First-principles data

Within rigid-ion Morse (force field), Ni₄SnSiO₈ [No. 216] is found to have a lowest optical phonon at the zone centre (negative if imaginary) of 130.2 cm⁻¹. Within DFT (PBEsol), Cu₂GeSe₃ (copper germanium selenide) [No. 44] (in the unit cell of Cu₂GeS₃) is found to have a density of states within about 0.2 eV of the Fermi level of 0.095 states/eV per atom. Within PET-OMat-S (machine-learned potential), Co₃IrNi [No. 8] is found to have a formation energy of 0.0 eV/atom. Within r2SCAN meta-GGA, AlB4N5 [R3m] (+0.5% biaxial strain in the (0001) plane) is found to have an energy relative to the unstrained cell of 0.731 meV/atom and a mean in-plane stress, positive in tension of 4.074 GPa. Al₂B₆N₅P₃ [No. 156] (biaxially strained by -4.5% in the (0001) plane, cell otherwise fixed) was studied in PET-OMAD-S (machine-learned potential), where its energy relative to the unstrained cell equals 61.25 meV/atom and its mean in-plane stress, positive in tension equals -25.49 GPa. Within r2SCAN meta-GGA, B₅N₄Sb [No. 44] (remark: without LO-TO splitting) is found to have a highest zone-center phonon of 1070 cm-1. Within HSE06 hybrid DFT, Sc2MgSe4 [R3m] is found to have a formation energy of -1.6 eV/atom. CsNbCl6 [R-3] was studied in r2SCAN meta-GGA, where its calculated band gap equals 2.6 eV. LiZrPtGa [No. 216] ((001)-plane biaxial strain: +4.5%) was studied in DFT (PBEsol) (remark: without LO-TO splitting), where its highest zone-center phonon equals 377 cm-1. Within DFT (PBEsol), NbNiAl [No. 216] is found to have a formation energy of -0.4 eV/atom. Within Stillinger-Weber (force field), Cd₄SSeTe₂ [No. 111] (applied [001]–[100] shear of +6.75%) is found to have a lowest optical phonon at the zone centre (negative if imaginary) of 77.67 cm⁻¹. CdSnAs₂ (cadmium tin diarsenide) [No. 115] was studied in mBJ, where its calculated band gap equals 0.0 eV. Measurements on CdSnAs2 (I-42d) find a band gap of 0.22 eV (polycrystal, 98% dense, thermal activation of high-temperature resistivity). MoPt5 [Cmmm] (on the lattice of FePt5) was studied in DFT-LDA, where its density of states within about 0.2 eV of the Fermi level equals 1.082 states/eV per atom. Rb₂HfBr₄I₂ [No. 12] ([010] axis strained uniaxially by -2.4%) was studied in r2SCAN meta-GGA, where its static dielectric constant equals 7. Within optB88-vdW, ZrTaN₂ [No. 164] is found to have a lowest optical phonon at the zone centre (negative if imaginary) of 144.6 cm⁻¹. Within HSE06 hybrid DFT, Ca4OS3 [Pmn21] (+1.2% shear strain between [100] and [010]) (remark: without LO-TO splitting) is found to have a highest zone-center phonon of 378 cm-1. full-Heusler Co₂MnGa ([110] axis strained uniaxially by +1.6%) was studied in MACE-MPA-0 (machine-learned potential) (remark: without LO-TO splitting), where its highest zone-center phonon equals 224 cm-1. Experiment gives Co2MnGa (Fm-3m) a highest zone-centre phonon of 260 cm⁻¹ (film, room-temperature infrared reflectance and transmittance). AgAlS₂ (silver aluminum disulfide) [No. 166] was studied in HSE06 hybrid DFT, where its calculated smallest direct gap equals 3.206 eV. Experiment gives AgAlS2 (chalcopyrite, I-42d) a band gap of 3.13 eV. Ba₃Ta₂O₈ [No. 166] was studied in r²SCAN+D3(BJ)-ATM, where its volume equals 17 Å³/atom. FeB-type TiSi [Pnma] (+1.6% biaxial strain in the (100) plane) was studied in DFT (PBEsol), where its calculated band gap equals 0.0 eV. Experimentally, unstrained TiSi (Pnma) has a band gap of 0 eV (metallic, no gap). Zr₄Ga₃Si₅ [No. 8] was studied in DFT (PBEsol), where its density of states within about 0.4 eV of the Fermi level equals 0.361 states/eV per atom, its shear modulus (Hill average) equals 91.18 GPa, its Young's modulus (Hill average) equals 220.7 GPa, its Poisson's ratio (Hill average) equals 0.210, its longitudinal speed of sound in a polycrystal equals 6.513 km/s and its transverse speed of sound in a polycrystal equals 3.946 km/s. Cr₃N₂ [No. 166] ([1-100] axis strained uniaxially by -2.4%) was studied in r2SCAN meta-GGA, where its volume equals 9 Å³/atom. Cu₂Ga₂Te₃Se [No. 5] was studied in DFT (PBEsol), where its formation energy equals -0.3 eV/atom. Within G0W0+BSE, Sn₂Nb₂O₇ [No. 12] is found to have a refractive index at 589 nm with excitons of 2.541. Within DFT-LDA, alpha-tin monotelluride (remark: doubtful) is found to have a calculated band gap of 0.0 eV. When SnTe (rock salt, Fm-3m) is measured, the band gap is 0.18 eV. Within HSE06 hybrid DFT, K4Na3AgO4 [I-42m] (remark: doubtful: it includes the strain energy of another functional's geometry) is found to have an energy of mixing from KNaO and KAgO in the P4/nmm structure of -5.154 meV/atom. Within r²SCAN+D3(BJ), 1T-HfSe2 [P-3m1] is found to have a volume of 25 Å³/atom. Within r²SCAN+SOC, Hf3ZrTi2Au3Cu3 [Cmm2] (+1.2% uniaxial strain along [001]) is found to have a calculated band gap of 0.0 eV. In₂B₂P₃As [No. 115] was studied in PET-OMAD-S (machine-learned potential), where its lowest optical phonon at the zone centre (negative if imaginary) equals 38.40 cm⁻¹. LuMgNO [No. 123] was studied in r²SCAN+rVV10, where its electron effective mass equals 0.23 m_e. Within PET-OMat-S (machine-learned potential), InAsSnS [R3m] is found to have a volume of 29 Å³/atom. Within r2SCAN meta-GGA, YNi₂Al [No. 194] (in the unit cell of ScNi₂Al) is found to have a resistivity from phonons at 300 K (in the basal plane) of 13.81 μΩ cm, a resistivity from phonons at 300 K (along c) of 20.96 μΩ cm, an electron-phonon coupling constant λ of 0.334 and an electrons' mean free path at 300 K of 7.570 nm.